{"compound": "Li2SrSnS4", "space_group": "I-42m", "system": "gap: HSE06, wavelength: 589, thickness: 500", "method": "PBE with spin-orbit coupling, by independent particles and with the shift to HSE06's gap, at 589 nm", "real part of the refractive index at 589 nm including spin-orbit effects (provided the direct gap exceeds the photon energy)": 2.35, "SOC-included birefringence at 589 nm (if the photon energy is less than the direct gap)": 0.055}
{"compound": "RbZn4GaAs4", "space_group": "I-4m2", "method": "r2SCAN", "total magnetic moment per atom [μ_B/atom]": 0.00}
{"compound": "Sc2MgGa2", "space_group": "P4/mbm", "method": "PBE", "volume per atom [A^3/atom]": 20.1, "measured": "volume 20.07 Å³/atom (293 K, diffraction)"}
{"compound": "Li2GeVO5", "space_group": "P4/nmm", "method": "r2SCAN", "volume per atom [A^3/atom]": 10.6}
{"compound": "CaBe2Sb2", "space_group": "P-3m1", "method": "HSE06", "total magnetic moment per atom [μ_B/atom]": 0.00}
{"compound": "K3CoF6", "space_group": "I4/m", "system": "double counting: following, kelvin: 600", "method": "PBEsol+DMFT at 600 K, paramagnetic", "DMFT long-time local moment along one axis in the paramagnetic state, maximum over sites [μB]": 3.8, "largest DMFT instantaneous local moment m_inst along the spin quantisation axis [μB]": 3.82}
{"compound": "BeMnCl4", "space_group": "I-42m", "method": "r2SCAN+U", "volume per atom [A^3/atom]": 26.9}
{"compound": "Li2C6Te", "space_group": "P-3m1", "method": "r2SCAN+rVV10", "density ρ [g/cm3]": 2.87, "decomposition energy ΔE_d (compound minus competing phases) [meV atom⁻¹]": 86, "E_coh per atom [eV atom⁻¹]": 6.08, "total density of states (TDOS) at E_F [per eV per atom]": 0.04}